HSE06 with spin-orbit coupling predicts that Cu2SiTe3 (Cc) has a calculated band gap of 0.7 eV.
HSE06 predicts that MgGa2SnN4 (magnesium gallium tin nitride) (Pc) has a calculated band gap of 2.6 eV.
Experimentally, MgZn3O4 (alloy, P63mc) has a band gap of 3.83 eV (film, optical absorption). HSE06 gives MgZn3O4 (I-42m) a calculated band gap of 3.1 eV.
G0W0 with spin-orbit coupling predicts that BiInTe (bismuth indium telluride) (Pnma) has a calculated band gap of 0.5 eV.
In experiments on BP (zincblende, F-43m), the band gap is 2.1 eV (300 K). r²SCAN+rVV10 predicts that wurtzite BP (P63mc) has a calculated band gap of 1.1 eV.
r2SCAN gives Cu3InO6 (copper indium oxide) (R-3) a calculated band gap of 0.0 eV.
Experimentally, ZnCu2SiTe4 (I-42m) has a band gap of 1.47 eV (tetragonal). r²SCAN+rVV10 gives stannite ZnCu2SiTe4 a calculated band gap of 0.5 eV.
r2SCAN predicts that Ca2Pt3Si5 (calcium platinum silicide) (Ibam) has a calculated band gap of 0.0 eV.
HSEsol gives In20Bi12PoSe47 (P1) a calculated band gap of 1.7 eV.
In the lab, Zn2VN3 (alloy, P63mc) shows a band gap of 2.15 eV (film, optical transmittance edge). DD-RSH-CAM with spin-orbit coupling predicts that Zn2VN3 (zinc vanadium nitride) (Cmc21) has a calculated band gap of 2.8 eV.
HSE06 gives sulvanite Cu3NbS4 (P-43m) a calculated band gap of 2.6 eV.
HSE06 gives BiPb2AsTe2 (C2/c) a calculated band gap of 0.0 eV.
HSE06 gives γ-CsPbI3 (Pnma) a calculated band gap of 3.2 eV.
HSE06 predicts that Ti3GeO8 (Cmmm) has a calculated band gap of 3.1 eV.
HSE06 predicts that SrPt4P6 (C2/c) has a calculated band gap of 0.8 eV.
DD-r²SCANH with spin-orbit coupling predicts that Ba5OS4 (I4) has a calculated band gap of 4.0 eV.